{"compound": "Li2NaSe2S7", "space_group": "#44", "method": "r2SCAN+D3(BJ)-ATM", "heat of formation [eV per atom]": -0.56}
{"compound": "V2Nb2Ta2AsP5", "space_group": "#8", "method": "DFT (LDA)", "remark": "doubtful: it includes the strain energy of another functional's geometry", "heat of formation [eV per atom]": -0.94}
{"compound": "PbZnAs2", "space_group": "#160", "method": "DFT (LDA)", "remark": "doubtful: it includes the strain energy of another functional's geometry", "heat of formation [eV per atom]": 0.03}
{"compound": "Ag2Cs2SeTe", "space_group": "#187", "method": "MACE-MPA-0 (machine-learned potential)", "heat of formation [eV per atom]": -0.69}
{"compound": "Sc2H2ClBr3", "space_group": "#156", "method": "rVV10", "heat of formation [eV per atom]": -1.60}
{"compound": "CuV", "space_group": "#51", "method": "vdW-DF", "heat of formation [eV per atom]": 0.12}
{"compound": "Al4Ga3ZnFe4", "space_group": "#44", "method": "DFT-r2SCAN", "heat of formation [eV per atom]": -0.06}
{"compound": "MgZrP2", "space_group": "R-3m", "method": "DFT-r2SCAN", "heat of formation [eV per atom]": -1.08}
{"compound": "TiWSe3Te", "space_group": "#156", "method": "DFT-HSE06", "remark": "doubtful: it includes the strain energy of another functional's geometry", "heat of formation [eV per atom]": -0.69}
{"compound": "ScAlBi2O6", "space_group": "Cm", "method": "DFT-PBEsol", "heat of formation [eV per atom]": -2.24}
{"compound": "PtCu3", "space_group": "#221", "method": "DFT-PBEsol", "heat of formation [eV per atom]": -0.13, "experiment": "formation enthalpy = -43.19 kJ/mol (powder, direct synthesis calorimetry)"}
{"compound": "Al2CuIr", "space_group": "#67", "method": "r2SCAN+rVV10", "remark": "doubtful: it includes the strain energy of another functional's geometry", "heat of formation [eV per atom]": -0.73}
{"compound": "Sr2ZnAl3", "space_group": "Cm", "method": "PET-OMat-S (machine-learned potential)", "heat of formation [eV per atom]": -0.27}
{"compound": "CuLa2Si", "space_group": "#25", "method": "rev-vdW-DF2", "remark": "doubtful: it includes the strain energy of another functional's geometry", "heat of formation [eV per atom]": -0.31}
{"compound": "PtNb", "space_group": "#123", "method": "DFT-PBEsol", "heat of formation [eV per atom]": -0.68}
{"compound": "Rh2SrB2N", "space_group": "#139", "method": "DFT-HSE06", "heat of formation [eV per atom]": -0.86}